Mg2PbSiSb4 [I-4] was studied in DFT-r2SCAN, where its mean electron mass equals 0.28 m_e. Within DFT-PBEsol, orthorhombic CaLaRuNi [Amm2] is found to have an energy of formation of -0.1 eV/atom. rhombohedral Cd3SnTe4 [R-3m] was studied in BEEF-vdW, where its density of states within about 0.2 eV of the Fermi level equals 0.174 states/eV per atom. TeO3 [P6322] was studied in DFT-PBEsol, where its volume equals 11 Å³/atom. Experiment gives TeO3 (R-3c) a volume of 11.27 Å³/atom (diffraction). V4Ni [C2/m] (+3% biaxial strain in the (001) plane) was studied in r²SCAN+rVV10, where its density of states within about 0.2 eV of the Fermi level equals 0.969 states/eV per atom, its energy relative to the unstrained cell equals 20.96 meV/atom and its mean in-plane stress, positive in tension equals 9.079 GPa. Within LAK, chalcopyrite AgGaSe2 [I-42d] (at 6 GPa) is found to have a volume of 24 Å³/atom. Experiment gives AgGaSe2 (I-42d) at ambient pressure a volume of 24.26 Å³/atom (diffraction). Within DFT-PBEsol, rhombohedral Zr2BiSb [R3m] (-0.75% axial strain in the [0001] direction) is found to have a volume of 25 Å³/atom. orthorhombic SrZnO2 [Pnma] was studied in DFT-PBEsol, where its energy of formation equals -2.2 eV/atom. rhombohedral AgCNS [R3m] was studied in LAK, where its calculated band gap equals 2.5 eV. In the lab, AgCNS (C2/c) shows a band gap of 3.4 eV (powder, nanostructure, diffuse reflectance). Within DFT-PBEsol, Al2SSe2 [C2/m] is found to have a shear modulus (Hill average) of 39.74 GPa, a Young's modulus (Hill average) of 95.17 GPa, a Poisson's ratio (Hill average) of 0.197, a longitudinal speed of sound in a polycrystal of 5.095 km/s and a transverse speed of sound in a polycrystal of 3.129 km/s. Within SevenNet-l3i5+D3(BJ) (machine-learned potential), orthorhombic LaSeCl [Pmmn] (remark: doubtful: it relaxed to a cell whose proportions differ from the given one's by over 8%) is found to have a bulk modulus of 50 GPa. Within DFT-r2SCAN, L12 MnNi3 [Pm-3m] (-1% axial strain in the [001] direction) is found to have a density of 8.613 g/cm³, a mean distance to the nearest neighbour of 2.501 Å, a shortest distance from Ni to its first shell of neighbours of 2.501 Å, a longest distance from Ni to its first shell of neighbours of 2.518 Å and a mean transverse strain of 0.366 %. orthorhombic Ba3CaSbTe2Cl [Immm] was studied in DFT-r2SCAN, where its volume equals 40 Å³/atom. Within DFT-r2SCAN, trigonal TiPdTe4 [P-3m1] (fixed PtPdTe4 cell) is found to have a net moment of 0.1 μB/atom. Within GFN1-xTB (tight binding), tetragonal Ag9Au [P4/mmm] is found to have a lowest optical phonon at the zone centre (negative if imaginary) of 25.59 cm⁻¹. monoclinic PbZn2CdSe2Te2 [Cm] was studied in DFT-r2SCAN, where its bulk modulus equals 31 GPa. Within r²SCAN+D3(BJ), NbMo3Se8 [P-6m2] is found to have a density of 6.722 g/cm³, a mean distance to the nearest neighbour of 2.543 Å, a lattice constant a of 3.341 Å, a lattice constant c of 25.88 Å and a mean distance from the Nb site to its 6 nearest neighbours of 2.573 Å. Within HSE12s, monoclinic Si2S3O [C2] ((010) biaxial strain, ε∥ = +3%, ε⊥ = 0) is found to have a calculated smallest direct gap of 4.551 eV, an energy relative to the unstrained cell of 10.73 meV/atom and a mean in-plane stress, positive in tension of 2.629 GPa. Cu2ZnSnSe2S2 [Cmm2] was studied in MACE-MPA-0 (machine-learned potential), where its volume equals 22 Å³/atom. tetragonal B2NP [P-4m2] (P = 2 GPa) was studied in DFT-r2SCAN, where its volume equals 9 Å³/atom. Within r²SCAN+D3(BJ)-ATM, orthorhombic Ba2SrO3 [Immm] (-1.5% axial strain in the [010] direction) is found to have a mean electronic relative permittivity of 3.800 and a long-wavelength refractive index (mean over directions) of 1.949. orthorhombic B3AlP3As [Amm2] was studied in OFR2, where its volume equals 14 Å³/atom. Within r²SCAN+D3(BJ)-ATM, monoclinic Ca4TeSF4 [C2/m] (remark: doubtful: it includes the strain energy of another functional's geometry) is found to have an energy of formation of -3.4 eV/atom. orthorhombic Ga4P2AsSb [Pmm2] was studied in DFT-PBEsol, where its mean electron mass equals 0.06 m_e. Within GFN1-xTB (tight binding), rhombohedral In5AlN6 [R3] is found to have a lowest optical phonon at the zone centre (negative if imaginary) of 69.14 cm⁻¹. hexagonal Lu4C2SbAs [P-6m2] was studied in DFT-PBEsol, where its volume equals 19 Å³/atom. Within DFT-PBEsol, Cd2Hg2SSe2Te [Amm2] is found to have an energy of formation of -0.3 eV/atom. monoclinic AgIn2NiBiSb [C2] (P = 2 GPa) was studied in DFT-r2SCAN, where its density of states within about 0.2 eV of the Fermi level equals 0.448 states/eV per atom. CdZn4Se2Te3 [R3m] was studied in DFT-r2SCAN, where its volume equals 27 Å³/atom. Within r²SCAN+D3(BJ), trigonal Sc2Te3 [P-3m1] is found to have a calculated smallest direct gap of 1.370 eV. Within DFT-r2SCAN, orthorhombic V3C2N [Immm] (biaxial ε∥ = +1%, (001) plane) is found to have a longest distance from C to its first shell of neighbours of 2.081 Å and a strain normal to the (001) plane of -0.601 %. Within SevenNet-l3i5 (machine-learned potential), rhombohedral Ba2CoGa [R3m] is found to have an elastic constant C11 of 30.19 GPa, an elastic constant C12 of 31.52 GPa, an elastic constant C13 of 0.16 GPa, an elastic constant C33 of 0.27 GPa and an elastic constant C44 of -0.10 GPa.